| Crystal | Symmetry | Case | Functional | Remark | Theoretical band gap [eV] | experimental value |
|---|---|---|---|---|---|---|
| BaScInSi2 | Cmmm | - | DFT-PBE | - | 0.00 | - |
| Ga2AlP3 | P3m1 | - | PBE0@PBE | - | 2.90 | - |
| antiperovskite Co3AlC | - | +1.5% shear strain between [110] and [001] | DFT-PBEsol | - | 0.00 | - |
| Al2PAs | P-4m2 | - | AM05 | - | 1.18 | - |
| alpha-Zn3P2 | P42/nmc | - | HSEsol | - | 1.07 | band gap = 1.5 eV (300 K, direct) |
| ordered Sr0.5Ca0.5SnO3 | I-42m | - | DFT-PBEsol | - | 2.04 | - |
| AlAs (aluminum arsenide) | - | - | DFT-HSE06 | - | 2.12 | band gap = 2.15 eV (300 K) |
| ordered Si0.5Ge0.5 | Cm | - | GFN1-xTB (tight binding) | - | 0.19 | Si0.5Ge0.5 (alloy, amorphous): optical gap = 1.43 eV (film, hydrogenated a-Si,Ge:H, about 50 at.% Ge, magnetron sputtered, Tauc plot) |
| anatase titanium dioxide | I4_1/amd | - | GW (G0W0@PBE) | - | 3.58 | band gap = 3.2 eV (anatase) |
| IrPt2Te6 | C2/m | - | vdW-DF-C09 | - | 0.00 | - |
| ZrGe3O8 | C222 | - | DFT-PBE | - | 2.59 | - |
| TiAs (titanium arsenide) | Fm-3m | -3% biaxial strain in the (001) plane | DFT-PBE | - | 0.00 | unstrained TiAs (P63/mmc): band gap = 0 eV (metallic, no gap) |
| GaAlAsSb | Pmm2 | -2.25% uniaxial strain along [100], other dimensions held | DFT-PBEsol | - | 0.00 | - |
| 2H-copper indium oxide | - | -3.6% biaxial strain in the (0001) plane | GW (G0W0@PBE) | - | 1.50 | - |
| Re2AgGa | P4/mmm | - | r²SCAN+rVV10 | - | 0.00 | - |
| AlNbAs2I2 | P2/m | - | r²SCAN+D3(BJ) | - | 0.00 | - |
| Li2CuO2 (lithium cuprate) | C2/m | - | DFT (LDA) | doubtful: the gap is so narrow that the bands may be crossed or inverted | 0.11 | - |
| YNbO4 (yttrium niobate) | P-1 | - | rSCAN | - | 3.70 | YNbO4 (monoclinic fergusonite, C2/c): band gap = 4.56 eV (powder, 300 K, diffuse reflectance) |
| YLuSi2O7 | C2 | - | HSE06@PBE | - | 6.64 | - |
| LaYCu2Sb4 | P4mm | -1.2% biaxial strain in the (110) plane | DFT-PBEsol | - | 0.00 | - |
| Zr2V2WRe | C2/m | +3% shear strain between [010] and [100] | DFT-r2SCAN | - | 0.00 | - |
| BaZn2PAs | P3m1 | - | DFT-PBEsol | doubtful | 0.37 | - |
| Co2B | I4/mcm | -1.5% biaxial strain in the (001) plane | DFT-PBE | - | 0.00 | unstrained Co2B (I4/mcm): band gap = 0 eV (a metal, no gap) |
| La2ScInO6 | Fm-3m | - | LAK | - | 3.05 | - |
| Sc3HfCu8 | R3m | - | PBE+rVV10L | - | 0.00 | - |
| SnBi2Te4 | I-4m2 | - | MS2 | - | 0.00 | - |
| LaSiGeTaO8 | I-4m2 | -0.75% biaxial strain in the (100) plane | AM05 | - | 3.12 | - |
| ordered Hf0.4Zr0.2Ti0.4N | I4/mmm | +1.5% biaxial strain in the (001) plane, other dimensions held | DFT-PBEsol | - | 0.00 | - |
| AgGaSeTe | P3m1 | -0.8% uniaxial strain along [0001] | DFT-PBEsol | - | 0.00 | - |
| SiC (silicon carbide) | R3m | at 6 GPa | DFT-r2SCAN | - | 0.00 | SiC (6H, P63mc) at ambient pressure: band gap = 2.86 eV (298 K, indirect) |
| Ti2MoPtSi4 | Pm | - | SCAN | - | 0.00 | - |
| ordered ZnIn0.5Ga1.5O4 | R-3m | - | DFT-PBE | - | 2.05 | - |